## tetragonal ordered In₀.₂Ga₀.₈ in P4/nbm
AM05 results
N(E) within ~0.2 eV of EF: 0.378 states/eV per atom

## fluorite-type CoSi₂ in Fm3̄m, +1.6% biaxial strain in the (110) plane
DFT (LDA) results
softest optical mode frequency at q = 0 (negative if unstable): 327.2 1/cm

## trigonal GeSbCl in P3m1, on the lattice of SnSbCl
DFT-PBEsol results
N(E) within ~0.2 eV of EF: 0.306 states/eV per atom
Fermi-surface average of vF: 3.946 10⁵ m/s

## SrReH9 in P63/mmc
DFT (LDA) results
calculated band-gap energy: 3.18 eV

## Ni
DFT-PBE results
N(E) within ~0.2 eV of EF: 1.649 states/eV per atom
Fermi-surface average of vF: 2.867 10⁵ m/s
spin polarization P close to the Fermi level: -79.00 %
highest spin moment of any atom: 0.637 μ_B
expt.: ordered moment 0.62 μB (for Ni, neutron scattering)

## tetragonal CaAgCoAs₂ in I4̄m2, -1% biaxial strain in the (001) plane
SevenNet-l3i5 (machine-learned potential) results
average volume per atom: 19.0 Å3/atom

## trigonal Pt₃Pd₅Si₄ in P3m1
MACE-MPA-0 (machine-learned potential) results
ΔHf: -0.60 eV/atom

## hexagonal Cs₂YAsSe in P6̄m2
DFT (LDA) results
length of lattice vector a: 4.674 Å
c-axis length: 10.41 Å
crystallographic density Dx: 4.286 g/cc
average nearest-neighbor distance ⟨dNN⟩: 3.072 Å
minimum first-shell coordination distance d_min of As: 2.699 Å
longest center-to-vertex distance in the As coordination polyhedron: 2.699 Å

## Mn2OSe in P-4m2, -2% biaxial strain in the (001) plane
DFT-PBEsol results
calculated band-gap energy: 0.00 eV

## trigonal Lu₂ScGa₉ in P3̄m1
PET-MAD-S 1.6 (machine-learned potential) results
shear modulus (VRH average): 52.99 GPa
Young's modulus (Voigt–Reuss–Hill average): 128.0 GPa
single-crystal elastic constant C11: 143.9 GPa
single-crystal elastic constant C12: 37.37 GPa
single-crystal elastic constant C13: 38.15 GPa
single-crystal elastic constant C33: 142.6 GPa

## monoclinic Co₃Ir₂Si₁₀ in C2/m
MACE-MPA-0 (machine-learned potential) results
average volume per atom: 14.0 Å3/atom

## tetragonal Sr₂BiTaO₆ in I4/m
DFT-PBE results
electron effective mass m*: 0.59 m_e

## BiSbSe₃, free-standing 2D crystal, +1.2% biaxial strain in its plane
DFT (LDA) results
remark: doubtful
EA: 5.41 eV

## tetragonal ordered Cs₀.₅Rb₀.₅F in P4/mmm
PBE+D3 results
ΔHf: -2.95 eV/atom

## Bi₂Sb₄Se₆Te₃, free-standing 2D crystal, +1.2% biaxial strain in its plane
HSE06@PBE results
EA: 4.77 eV

## orthorhombic VW₃ in Cmmm, +0.5% biaxial strain in the (001) plane
PET-MAD-S 1.6 (machine-learned potential) results
E(ε) − E(0): 0.957 meV/atom
mean in-plane stress σ∥ (positive = tensile): 1.999 GPa

## cubic LiAg₂Al in Fm3̄m
DFT-r2SCAN results
average volume per atom: 15.5 Å3/atom
expt.: volume 15.74 Å³/atom (diffraction)

## tetragonal PtNi₆Al in P4/mmm
EAM (force field) results
softest optical mode frequency at q = 0 (negative if unstable): 113.0 1/cm

## trigonal LiAuB₂C₂ in P3̄m1
rev-vdW-DF2 results
N(E) within ~0.2 eV of EF: 0.267 states/eV per atom

## rhombohedral Al₂CS in R3m, -3.6% biaxial strain in the (0001) plane
DFT-PBE results
ε⊥ (normal to the (0001) plane): 1.487 %

## trigonal Hf₂NbMoN₄ in P3m1, +1.6% biaxial strain in the (0001) plane
DFT (LDA) results
N(E) within ~0.2 eV of EF: 0.483 states/eV per atom
E(ε) − E(0): 8.663 meV/atom
mean in-plane stress σ∥ (positive = tensile): 7.860 GPa

## monoclinic Co₂PtAl₄ in Cm
DFT-PBEsol results
average volume per atom: 13.0 Å3/atom

## monoclinic SbNbH₈ in C2/m
PET-MAD-S 1.6 (machine-learned potential) results
remark: doubtful: it includes the strain energy of another functional's geometry
ΔHf: 0.62 eV/atom

## Si8C5Ge3 in Cm, +1.2% uniaxial strain along [001]
DFT-PBEsol results
average volume per atom: 13.7 Å3/atom

## In3AlN3Sb in Pmm2
DFT-PBEsol results
average volume per atom: 17.8 Å3/atom

## cubic SrTiO3 in Pm-3m, +2% uniaxial strain along [001]
DFT-HSE06 results
calculated direct band gap: 3.600 eV
expt.: unstrained SrTiO3 (cubic perovskite, Pm-3m): smallest direct gap 3.77 eV (single crystal, 300 K, spectroscopic ellipsometry)

## LaLuCO in R3m, +1.5% uniaxial strain along [0001]
SevenNet-0 (machine-learned potential) results
E(ε) − E(0): 1.284 meV/atom
tension-positive uniaxial stress: 1.578 GPa

## monoclinic Y₃Sc₂BN₆ in P2/m
DFT-r2SCAN results
average volume per atom: 12.7 Å3/atom

## GeSb₂Se₂Te₂, free-standing 2D crystal
rev-vdW-DF2 results
length of lattice vector a: 4.109 Å
average nearest-neighbor distance ⟨dNN⟩: 2.873 Å
thickness excluding van der Waals radii: 10.83 Å
minimum first-shell coordination distance d_min of Se: 2.667 Å
longest center-to-vertex distance in the Se coordination polyhedron: 2.832 Å

## monoclinic CSiO₄ in C2
revPBE results
electron effective mass m*: 0.60 m_e

## rhombohedral GeSb₂S₂Te₂ in R3m
r2SCAN+rVV10 results
electron effective mass m*: 0.21 m_e

## B2Te5 in I4/m
DFT-PBEsol results
compression modulus: 28 GPa